Calculated properties

CaZnAsCl [R-3m]
functional: HSE06+D3
V/N: 23.5 Å³ per atom

Nb2VO6 [C2/m]
functional: HSE06
V/N: 12.5 Å³ per atom

orthorhombic V3C [Pnma]
functional: r2SCAN
V/N: 10.9 Å³ per atom

triclinic VRuO3 [P-1]
functional: r2SCAN
V/N: 10.1 Å³ per atom

rhombohedral Cr2GaN [R3m]
functional: PET-OMat-S (machine-learned potential)
V/N: 11.2 Å³ per atom

tetragonal CaRu2BSn2 [P4/mmm]
functional: HSE06
V/N: 18.2 Å³ per atom

trigonal MgAcReO6 [P312]
functional: r2SCAN
V/N: 13.9 Å³ per atom

black phosphorus [Cmce]
functional: r2SCAN+D3(BJ)
V/N: 19.4 Å³ per atom
experiment: volume = 19.03 Å³/atom (293 K, diffraction)